Computed values

Task: estimate the PW91 result for GeSi3 (P3m1) (+1% biaxial strain in the (10-10) plane).
Answer: calculated energy band gap 0.26 eV

Q: What does PET-OMAD-S+D3(BJ) (machine-learned potential) give for LiCuO2 (C2/m) (5 GPa)?
A: The atomic volume is 8.4 Å³ per atom.

Q: What does rev-vdW-DF2 give for HfMoSe3Te (P3m1)?
A: The atomic volume is 23.4 Å³ per atom.

Task: estimate the DFT (PBEsol) result for NbMo5 (Cmmm).
Answer: lattice constant a 3.150 Å, unit-cell parameter b 4.471 Å, cell parameter along the c axis 13.35 Å, crystallographic density D_x 10.12 g/cm3, average nearest-neighbour interatomic distance 2.700 Å and minimum first-shell coordination distance d_min of Mo 2.691 Å

Task: estimate the r2SCAN meta-GGA result for Li2NiMn3O8 (R-3m) (-0.5% biaxial strain in the (0001) plane) (remark: not the ground state).
Answer: maximum local spin moment 2.565 μB
As measured, unstrained LiNi0.5Mn1.5O4 (cation-ordered cubic spinel, P4332) has an ordered moment of 2.8 μB (for Mn, 5 K, neutron powder diffraction).

Task: estimate the MACE-MPA-0+D3(BJ) (machine-learned potential) result for HfPtSe4 (P2/m).
Answer: wavenumber of the lowest-lying optical phonon at the Brillouin zone centre (negative if imaginary) -57.36 cm-1

Q: What does rigid-ion Morse (force field) give for Cu2O (Pn-3m) (-1.2% biaxial strain in the (110) plane)?
A: The atomic volume is 12.9 Å³ per atom.
Experimentally, unstrained Cu2O (Pn-3m) has a volume of 12.96 Å³/atom (diffraction).

Task: estimate the DFT (PBEsol) result for Mg5ZnO6 (P4/mmm).
Answer: enthalpy of formation -2.59 eV/atom

Q: What does r2SCAN meta-GGA give for HgBe7Te8 (Pm)?
A: The effective mass of electrons is 0.27 m₀.

Q: What does rev-vdW-DF2 give for CuSnO2 (P4mm) (+1% (001) biaxial strain)?
A: The atomic volume is 15.9 Å³ per atom.

Q: What does DFT-LDA give for Zr2CN (Pm)?
A: The electronic density of states near the Fermi level (within about 0.4 eV) is 0.359 states/eV per atom.

Task: estimate the DFT (PBEsol) result for Ga2NP (P-3m1).
Answer: enthalpy of formation 0.21 eV/atom

Q: What does DFT (PBEsol) give for SiGe (Pmma) (3 GPa)?
A: The longest Si bond length in the first coordination shell is 2.380 Å and the relative change in volume ΔV/V_0 is -3.340 %.

Task: estimate the DFT (PBEsol) result for Li3Bi (lithium bismuthide) (P63/mmc) (remark: doubtful).
Answer: ε(0) 14.3

Task: estimate the MACE-MPA-0 (machine-learned potential) result for rhombohedral Ba2BiTaO6.
Answer: atomic volume 16.3 Å³ per atom

Task: estimate the PET-OMat-S (machine-learned potential) result for Ti4Sn2CN (P-3m1).
Answer: Voigt–Reuss–Hill shear modulus 78.26 GPa, VRH Young's modulus 196.1 GPa, c11 216.3 GPa, c12 71.91 GPa, c13 92.35 GPa and c33 249.2 GPa

Q: What does DFT (PBEsol) give for Pd3PtGe2Si2 (Pm) (-0.5% uniaxial deformation along [100])?
A: The lattice constant a is 5.646 Å, the unit-cell parameter b is 3.551 Å, the cell parameter along the c axis is 6.102 Å, the crystallographic density D_x is 9.714 g/cm3, the average nearest-neighbour interatomic distance is 2.452 Å and the minimum first-shell coordination distance d_min of Ge is 2.474 Å.

Q: What does DFT (PBEsol) give for As2AlNP2 (P3m1)?
A: The atomic volume is 19.5 Å³ per atom.

Q: What does revPBE give for a sheet of Sn2SeS3?
A: The VBM depth below vacuum is 6.45 eV.

Q: What does DFT (PBE) give for Cd2PbSSe2 (I-4m2) (remark: without LO-TO splitting)?
A: The top zone-centre optical mode is 228 cm-1.

Q: What does MACE-MPA-0 (machine-learned potential) give for AlInGa2O6 (Cm)?
A: The atomic volume is 11.4 Å³ per atom.

Q: What does MACE-MPA-0 (machine-learned potential) give for SrNb3O6 (R3m)?
A: The c44 is 8.12 GPa.

Q: What does PET-MAD-S 1.6+D3(BJ) (machine-learned potential) give for rock-salt magnesium telluride (relaxed from the rocksalt structure)?
A: The B_0 is 47 GPa.

Task: estimate the revPBE result for MnRhNiSn (F-43m).
Answer: electronic density of states near the Fermi level (within about 0.2 eV) 0.734 states/eV per atom, average v_F 4.152 10⁵ m/s, spin polarisation near the Fermi level -33.82 % and maximum local spin moment 3.625 μB

Q: What does DFT (PBEsol) give for IrO2 (P42/mnm) (-1.5% uniaxial strain along [001])?
A: The electronic density of states near the Fermi level (within about 0.2 eV) is 0.466 states/eV per atom, the E(ε) − E(0) is 3.867 meV atom⁻¹ and the uniaxial stress (tension positive) is -7.596 GPa.

Q: What does PBE+D3(BJ) give for CdMgCl4 (C2/m) (remark: without LO-TO splitting)?
A: The top zone-centre optical mode is 295 cm-1.

Task: estimate the DFT (PBE) result for rock-salt AgCl (Fm-3m) (+2.4% biaxial strain in the (111) plane) (remark: doubtful).
Answer: direction-averaged hole mass m_h (harmonic mean) 0.724 m₀

Q: What does revPBE give for SnGe (I-4m2) (uniaxial ε_[110] = +3.6%, ε_⊥ = 0)?
A: The electronic density of states near the Fermi level (within about 0.2 eV) is 0.486 states/eV per atom and the average v_F is 11.84 10⁵ m/s.

Q: What does r2SCAN meta-GGA give for ZrN (P63/mmc) (+1% uniaxial strain along [0001], other dimensions held)?
A: The electronic density of states near the Fermi level (within about 0.2 eV) is 0.276 states/eV per atom, the E(ε) − E(0) is 2.064 meV atom⁻¹ and the uniaxial stress (tension positive) is 5.432 GPa.

Q: What does PET-MAD-S 1.6 (machine-learned potential) give for SrN2 (strontium diazenide) (I4/mmm)?
A: The atomic volume is 15.2 Å³ per atom.

Task: estimate the r2SCAN+D3(BJ) result for 3C-gallium phosphide (+2.4% (001) biaxial strain).
Answer: E(ε) − E(0) 10.36 meV atom⁻¹ and direction-averaged in-plane stress σ_ip (positive for tension) 3.359 GPa

Q: What does MACE-MPA-0+D3(BJ) (machine-learned potential) give for KNaH2S2 (Pm) (remark: doubtful: it relaxed to a cell whose proportions differ from the given one's by over 8%)?
A: The atomic volume is 20.1 Å³ per atom.